Simulation summary

- orthorhombic ordered TaSi0.5Ge0.5 [Imm2], Bi-for-Si substitution, site fraction 1/8: GGA-PBE substitution energy 2.60 eV
- Ga5Al2Sb7 [Imm2], neutral Li interstitial, 28-atom cell, from the pure elements: GGA-PBEsol formation energy -0.10 eV
- orthorhombic HfVO4 (010) [Cmmm], 13.3 Å thin film: GGA-PBE (remark: doubtful) spin polarisation near the Fermi level 100 %
- tetragonal YScN2 (110) [P4/mmm], 7.1 Å thin film: WC electron affinity 2.84 eV
- hexagonal ordered Hf0.5Ti0.5N [P-6m2]: GGA-PBEsol elastic Debye temperature 601.1 K
- Zr2O2TeS [P21]: GGA-PBE lattice constant a 5.917 Å, lattice constant b 5.909 Å, lattice constant c 5.959 Å
- β-Ge3N4 [P63/m], (0001) surface, 6.2 Å film: HSE06@PBE electron affinity 4.83 eV
- orthorhombic Ge3Si2C (100) [Imm2], 9.1 Å thin film: revPBE (remark: doubtful: it includes the strain energy of another functional's geometry) surface energy 0.92 J/m2
- β-cristobalite SiO2 [I-42d], N-for-O substitution, site fraction 1/16: GGA-PBEsol net spin moment of the cell 1.001 μB, largest spin moment on one atom 0.540 μB
- W3MoS6Se2 [Cm]: HSE06@PBE computed smallest direct gap 2.026 eV
- tetragonal ordered Ba0.5Sr0.5Si2 [I-4m2]: WC density of states within about 0.2 eV of the Fermi level 0.285 states/eV per atom
- fluorite-type SrF2 (111), 6.6 Å thin film: PET-MAD-S 1.6+D3(BJ) (machine-learned potential) surface energy 0.54 J/m2; vs observed: surface energy 0.356 J/m² (single crystal, (111) face, cleavage)
- PbSiC2 [P3m1]: PW91 computed band gap 0.69 eV
- PtSeTe, 2D form: GLLB-SC hole mass (harmonic mean over directions) 0.681 m_e
- rhombohedral HfSiC2 (11-20) [R3m], 9.9 Å thin film: HSE06@PBE computed band gap 1.50 eV
- Hf5SiN8 [F-43m], neutral Hf vacancy (4-fold site), 28-atom cell, from the pure elements: LDA (remark: doubtful: it includes the strain energy of another functional's geometry) formation energy 12.42 eV
- NbP [P-6m2], (11-20) surface, 10.0 Å film: PET-MAD-S 1.6 (machine-learned potential) surface energy 2.50 J/m2
- AuInO2 [R-3m], neutral O vacancy, 28-atom cell: LDA density of states within about 0.4 eV of the Fermi level 0.025 states/eV per atom
- CoC2N2S2 [C2/m], sheet, 1 layer: rVV10 cleavage energy 0.30 J/m2
- 2H-MoTe2 [P63/mmc], 2D form, 1 ML: LDA electron affinity 4.02 eV; vs observed: MoTe2 (P63/mmc): electron affinity 4.14 eV (film, 5.6 nm, UPS valence edge combined with the Tauc gap)
- hexagonal NbW2CN2 (11-20) [P-6m2], 4.3 Å thin film: LDA density of states within about 0.2 eV of the Fermi level 0.730 states/eV per atom
- CaSi2, thin (11-20)-oriented layer, thickness ≈ 8 Å: GGA-PBE work function 3.82 eV
- orthorhombic NiSi (001) [Pmmn], 18.7 Å thin film: PET-OMAD-S (machine-learned potential) surface energy 1.93 J/m2
- rhombohedral Bi (11-20), 6.9 Å thin film: GGA-PBE electron affinity 4.28 eV